Computed values

Task: estimate the LAK result for NaAgO (I4/mmm) (relaxed from I-4m2) (remark: doubtful: it includes the strain energy of another functional's geometry).
Answer: E_f -1.0 eV per atom

Q: What does PBE give for a 2D sheet of Zr2SSe3?
A: The ionization potential (IP) is 5.7 eV.

Q: What does r²SCAN+D3(BJ)-ATM give for K2TaBiO6 (Fm-3m)?
A: The lowest q = 0 optical phonon frequency ν_opt (minus sign if imaginary) is 90.62 1/cm and the birefringence n∥ − n⊥ relative to the optic axis is 0.000.

Q: What does revTPSS give for ScAl2N3 (P3m1)?
A: The calculated VBM–CBM gap is 2.8 eV.

Q: What does LDA give for Co (Im-3m)?
A: The magnetic moment is 1.7 μB per atom.
In experiments on it, the saturation moment per atom is 1.41 μB (bcc).

Q: What does PBE give for GaAlO3 (R-3c)?
A: The calculated minimum direct band gap is 2.840 eV.
Measurements on GaAlO3 (alloy, R-3c) find a band gap of 6.45 eV (film, XPS energy-loss onset).

Task: estimate the r2SCAN result for hcp Hf (P63/mmc).
Answer: lowest q = 0 optical phonon frequency ν_opt (minus sign if imaginary) 87.91 1/cm

Task: estimate the PBEsol result for MnP2O7 (P63/m) (ferromagnetic order).
Answer: maximum site-projected spin moment 2.355 μB

Q: What does PBEsol give for InAl5As6 (P3m1) ([1-100], [11-20] shear strain component = +3.6%)?
A: The electron band mass is 0.33 m_e.

Task: estimate the SevenNet-0 (machine-learned potential) result for alpha-Ti (P63/mmc) (-1.6% biaxial strain in the (0001) plane).
Answer: lowest q = 0 optical phonon frequency ν_opt (minus sign if imaginary) 55.38 1/cm

Q: What does r²SCAN+D3(BJ) give for Ga4Se3S (P3m1)?
A: The electron band mass is 0.23 m_e.

Q: What does PBE give for HgBa2Ca2Zn3O8 (P4/mmm) (uniaxial strain ε = +1.6% along [100])?
A: The electronic DOS in a window of about ±0.4 eV centered on the Fermi energy is 0.124 states/eV per atom.